crystal, symmetry, case, theory, average volume per atom [A^3/atom], measured
tetragonal Y2Sc4InN7, I4mm, -, PET-OMAD-S+D3(BJ) (machine-learned potential), 12.0, -
monoclinic SnSSe, P2_1/m, biaxially strained by +0.8% in the (100) plane, MACE-MPA-0+D3(BJ) (machine-learned potential), 24.1, -
tetragonal LiLaTi2O6, I-42m, P = 1.5 GPa, PET-OMat-S (machine-learned potential), 11.4, -
rock-salt AlSb, Fm-3m, -, PBE+D3(BJ), 22.9, AlSb (F-43m): volume 28.86 Å³/atom (diffraction)
HgZn3S4, P-4m2, -2.4% biaxial strain in the (001) plane, CHGNet 0.3.0 (machine-learned potential), 21.5, -
cubic PbTiO3, -, -, DFT-PBE, 12.6, "PbTiO3 (P4mm): volume 12.67 Å³/atom (158 K, diffraction)"
Ti2SiTe6, C2/m, -2% biaxial strain in the (001) plane, PBE+D3(BJ), 25.0, -
orthorhombic Pd2Ge, Pnma, -, DFT (LDA), 14.6, -
tetragonal GeO2, -, -, DFT (r2SCAN), 9.3, volume 9.21 Å³/atom (diffraction)
monoclinic TaVO5, Cm, uniaxial [100] strain of +3%, DFT-PBEsol, 13.0, unstrained TaVO5 (Pnma): volume 16.19 Å³/atom (diffraction)
CsHg4As3, P4/mmm, -, PET-OMat-S (machine-learned potential), 29.5, -
breithauptite (NiSb), -, biaxially strained by +1% in the (0001) plane, MACE-MPA-0 (machine-learned potential), 18.0, unstrained NiSb (P63/mmc): volume 17.28 Å³/atom (diffraction)
cubic BaPbTi2O6, Fm-3m, -, DFT-PBE, 12.7, -
monoclinic TiNbGe2Si2, C2, -, DFT-PBEsol, 14.9, -
monoclinic ordered Al0.75Ga0.25P, Cm, uniaxial [010] strain of +3.6%, PET-MAD-S 1.6 (machine-learned potential), 20.9, -
BaNi2GaSi, I4mm, -, MACE-MPA-0 (machine-learned potential), 20.5, -
CaFe4Sb12 skutterudite, -, -, PET-OMat-S (machine-learned potential), 22.8, -
orthorhombic TaNb2CN2, Imm2, -, DFT-PBEsol, 10.7, -
tetragonal Ba2ZrTiO6, P4/mmm, P = 10 GPa, DFT (LDA), 12.7, -
Ni3Fe, R-3m, -1.2% uniaxial strain along [0001], EAM (force field), 11.0, unstrained Ni3Fe (Pm-3m): volume 11.14 Å³/atom (diffraction)
TiSi4C5, I-4m2, -, GFN1-xTB (tight binding), 11.3, -
orthorhombic ZrSi2, Fddd, biaxially strained by -3% in the (001) plane, DFT-PBEsol, 15.4, unstrained ZrSi2 (Cmcm): volume 16.71 Å³/atom (diffraction)
lithium niobate-type MgTiO3, -, -, MACE-MPA-0 (machine-learned potential), 10.6, MgTiO3 (R-3): volume 10.26 Å³/atom (diffraction)
cubic perovskite CaTiO3, -, P = 1.5 GPa, DFT (LDA), 11.0, "CaTiO3 (Pnma) at ambient pressure: volume 11.17 Å³/atom (298 K, diffraction)"
tetragonal InBi, P4/nmm, -, DFT-PBEsol, 29.3, volume 29.88 Å³/atom (diffraction)
hexagonal BN, P-6m2, biaxially strained by +2% in the (0001) plane, rev-vdW-DF2, 9.2, unstrained BN (F-43m): volume 5.91 Å³/atom (diffraction)
monoclinic In2GaAlSb4, Cm, -, PET-OMat-S (machine-learned potential), 33.2, -
hexagonal Lu2GaInO6, P-6m2, -, DFT (LDA), 12.5, -
trigonal Se, -, -, PET-OMat-S+D3(BJ) (machine-learned potential), 25.3, volume 27.10 Å³/atom (diffraction)
delta-MoN, P6_3mc, biaxially strained by -1% in the (0001) plane, PET-OMat-S (machine-learned potential), 10.0, unstrained MoN (P63mc): volume 10.01 Å³/atom (diffraction)
cubic KBiTi2O6, Fm-3m, -, DFT-PBE, 12.1, -
tetragonal Au8O3S, P-42m, biaxially strained by +1.6% in the (001) plane, DFT-PBEsol, 18.7, -